Computed values

PBE0@PBE run on potassium yttrium tetrafluoride (KYF4) [R-3m, #166], uniaxial strain ε = -3.6% along [11-20] finished: calculated minimum direct band gap = 10.27 eV
r²SCAN run on PbFCl-type BaFCl, at p = 1.5 GPa finished: calculated minimum direct band gap = 5.910 eV
HSE06@PBE run on CdI2-type tin diselenide, uniaxial strain ε = -2.25% along [1-100] finished: calculated minimum direct band gap = 1.688 eV [observed: unstrained SnSe2 (CdI2 type (C6), P-3m1): smallest direct gap = 1.62 eV (direct transition, optical absorption)]
GW (G0W0@PBEsol) run on silver aluminate (AgAlO2) [P63/mmc, #194], biaxially strained by +0.5% in the (0001) plane finished: calculated minimum direct band gap = 3.733 eV
PBEsol run on silicon diselenide (SiSe2) [P3221, #154] finished: calculated minimum direct band gap = 1.591 eV
GLLB-SC run on Sr2SiCO6 [R32], +2% biaxial strain in the (0001) plane finished: calculated minimum direct band gap = 6.971 eV
HSE06 run on AlB3N4 [Pmm2, #25], at p = 1.5 GPa finished: calculated minimum direct band gap = 4.133 eV
HSE06 run on Ga2InN3 [R3] finished: calculated minimum direct band gap = 1.982 eV
r²SCAN run on InB3N4 [P-6m2, #187] finished: calculated minimum direct band gap = 0.374 eV
HSE06 run on chalcopyrite silver aluminum telluride, uniaxial strain ε = +1.5% along [100] finished: calculated minimum direct band gap = 2.088 eV [observed: unstrained AgAlTe2 (chalcopyrite, I-42d): band gap = 2.2 eV]
HSE06@PBE run on rubidium fluoride (RbF) [P63/mmc, #194] finished: calculated minimum direct band gap = 6.840 eV [observed: RbF (Fm-3m): band gap = 10.4 eV]
PBEsol run on ordered Cd0.2Zn0.8Te [R3m, #160] finished: calculated minimum direct band gap = 0.893 eV
optB88-vdW run on tetragonal STO finished: calculated minimum direct band gap = 1.947 eV [observed: band gap = 3.26 eV (perovskite, single crystal, 3 K, optical absorption)]
PBE0 run on AgI [Fm-3m] finished: calculated minimum direct band gap = 3.867 eV [observed: AgI (wurtzite, P63mc): band gap = 2.8 eV (300 K)]
WC run on lanthanum yttrium aluminum oxide LaYAl2O6 [I-42m, #121], uniaxial strain ε = -1.6% along [100] finished: calculated minimum direct band gap = 3.487 eV
PBEsol run on barium tin hafnium oxide BaSnHf2O6 [Amm2, #38], uniaxial strain ε = +1% along [100] finished: calculated minimum direct band gap = 3.383 eV
HSE06@PBE run on GeZrO4 [P21/c, #14] finished: calculated minimum direct band gap = 4.109 eV
GW (G0W0@PBE) run on LaYO3 [P3m1] finished: calculated minimum direct band gap = 6.028 eV
TPSS run on potassium aluminum zirconium oxide KAlZr2O6 [Amm2, #38], space group Cm before optimization finished: calculated minimum direct band gap = 3.933 eV
PBE run on CSi3O8 [P3m1, #156] finished: calculated minimum direct band gap = 5.088 eV
PBEsol run on alpha-germanium telluride [R3m, #160], biaxially strained by -1.6% in the (0001) plane finished: calculated minimum direct band gap = 0.454 eV
vdW-DF-cx run on Ga3NSe3 [P-62m] finished: calculated minimum direct band gap = 1.552 eV
HSEsol run on α-sodium aluminate finished: calculated minimum direct band gap = 6.683 eV
GLLB-SC run on Ba2Sb2O5 [P21/c] finished: calculated minimum direct band gap = 3.218 eV
revPBE run on lead titanium tin oxide Pb2TiSnO6 [I4mm, #107], biaxially strained by +1.5% in the (001) plane finished: calculated minimum direct band gap = 2.071 eV
HSE06@PBE run on ZrGeSi2O8 [C2/m, #12], at p = 8 GPa finished: calculated minimum direct band gap = 5.234 eV
PBE run on SnHfSiO6 [P2, #3] finished: calculated minimum direct band gap = 3.552 eV
LDA run on SiGe [Pmma], -2% biaxial strain in the (100) plane (remark: doubtful: the gap is so narrow that the bands may be crossed or inverted) finished: calculated minimum direct band gap = 0.126 eV
HSE06@PBE run on Sn3PtS6Se2 [Cm], at 3 GPa finished: calculated minimum direct band gap = 1.435 eV
r2SCAN+rVV10 run on hexagonal diamond Si [P63/mmc] finished: calculated minimum direct band gap = 1.361 eV [observed: Si (phase not stated): smallest direct gap = 3.4 eV (4 K)]
GW (G0W0@PBE) run on titanium dioxide (TiO2) [P3221, #154] finished: calculated minimum direct band gap = 5.685 eV [observed: TiO2 (anatase, I41/amd): smallest direct gap = 3.98 eV (experiment quoted from earlier work)]
HSE06@PBE run on ordered Ga0.5Al0.5N [P3m1, #156], biaxially strained by -1.2% in the (0001) plane finished: calculated minimum direct band gap = 3.913 eV